{"compound": "RbCrTeO6", "space_group": "P312, no. 149", "system": "at 10 gigapascals", "method": "HSE06", "max. atomic spin moment ms [Bohr magnetons]": 1.157}
{"compound": "La3Co2O7", "space_group": "Cmcm", "method": "r²SCAN", "max. atomic spin moment ms [Bohr magnetons]": 2.270}
{"compound": "Ba2CoZnO2S2", "space_group": "P3m1, no. 156", "method": "HSEsol", "max. atomic spin moment ms [Bohr magnetons]": 2.586}
{"compound": "Cs2NaVClF5", "space_group": "I4mm, no. 107", "system": "ferromagnetic", "method": "HSEsol", "max. atomic spin moment ms [Bohr magnetons]": 1.863}
{"compound": "RbCrI3", "space_group": "C2/m, no. 12", "system": "ferromagnetic (001) planes stacked antiferromagnetically", "method": "HLE16", "max. atomic spin moment ms [Bohr magnetons]": 4.113}
{"compound": "MgLa2VO6", "space_group": "R-3, no. 148", "method": "MS-B86bl", "max. atomic spin moment ms [Bohr magnetons]": 0.939}
{"compound": "MnGeCl4", "space_group": "C2/m, no. 12", "method": "PBEsol+SOC", "max. atomic spin moment ms [Bohr magnetons]": 4.424, "maximum absolute local orbital moment [Bohr magnetons]": 0.003}
{"compound": "erbium oxyfluoride", "space_group": "R-3m, no. 166", "method": "LDA (VWN)", "max. atomic spin moment ms [Bohr magnetons]": 2.858}
{"compound": "RbMnCl3", "space_group": "P4/mbm", "system": "spins parallel", "method": "PBEsol", "max. atomic spin moment ms [Bohr magnetons]": 4.443, "experimental value": "RbMnCl3 (phase not stated): ordered moment 4.2 μB (for Mn, 4.2 K, from (102) magnetic line, neutron diffraction)"}
{"compound": "RuInF6", "space_group": "R-3m", "method": "HISS", "remark": "not the ground state", "max. atomic spin moment ms [Bohr magnetons]": 1.959}
{"compound": "BaMn2F6", "space_group": "P-31m", "system": "on the lattice of PbMn2F6", "method": "r²SCAN", "max. atomic spin moment ms [Bohr magnetons]": 4.602}
{"compound": "layered LiCrO2", "space_group": "R-3m", "system": "spins alternating (10-11) planes", "method": "r²SCAN", "max. atomic spin moment ms [Bohr magnetons]": 2.775, "experimental value": "LiCrO2 (R-3m): ordered moment 2.68 μB (for Cr, give or take 0.13)"}
{"compound": "InFeTa2O8", "space_group": "Cm", "method": "PBEsol", "max. atomic spin moment ms [Bohr magnetons]": 3.988}
{"compound": "C14H16Cu2N8S4", "space_group": "P-1, no. 2", "method": "HLE16", "max. atomic spin moment ms [Bohr magnetons]": 0.329}
{"compound": "HfVF6", "space_group": "Fm-3m, no. 225", "method": "HSE06", "max. atomic spin moment ms [Bohr magnetons]": 2.716}
{"compound": "KNiRhCl6", "space_group": "P-31c, no. 163", "method": "r²SCAN", "max. atomic spin moment ms [Bohr magnetons]": 1.603}
{"compound": "Pu2O3", "space_group": "P-3m1", "system": "+2.4% uniaxial strain along [11-20]", "method": "r2SCAN+SOC", "max. atomic spin moment ms [Bohr magnetons]": 4.811, "maximum absolute local orbital moment [Bohr magnetons]": 1.527, "experimental value": "unstrained Pu2O3 (P-3m1): ordered moment 0.6 μB (powder, for Pu, neutron diffraction below the Neel temperature of 19 K)"}
{"compound": "Rb2BaIrO4", "space_group": "P-4m2, no. 115", "method": "PBEsol", "max. atomic spin moment ms [Bohr magnetons]": 1.554}
{"compound": "KFeO6Br", "space_group": "P312, no. 149", "system": "at 5 gigapascals", "method": "MS2", "max. atomic spin moment ms [Bohr magnetons]": 1.581}
{"compound": "CdFeC2O6", "space_group": "R-3, no. 148", "system": "ferromagnetic (0001) planes stacked antiferromagnetically", "method": "PBEsol", "max. atomic spin moment ms [Bohr magnetons]": 3.483}
{"compound": "CeScNi2Bi2", "space_group": "P-4m2, no. 115", "system": "keeping the LaCeNi2Bi2 lattice", "method": "r²SCAN", "max. atomic spin moment ms [Bohr magnetons]": 0.944}
{"compound": "MnCoSn2", "space_group": "P6/mmm", "system": "spins up-up-down", "method": "HSE06", "max. atomic spin moment ms [Bohr magnetons]": 3.728}
{"compound": "C8H12Cl4N4O2V2", "space_group": "P-1, no. 2", "system": "at 2 gigapascals", "method": "SCAN+rVV10", "max. atomic spin moment ms [Bohr magnetons]": 1.003}
{"compound": "FeWO4Cl", "space_group": "Pmmn", "system": "spins parallel", "method": "r2SCAN+rVV10", "max. atomic spin moment ms [Bohr magnetons]": 4.077}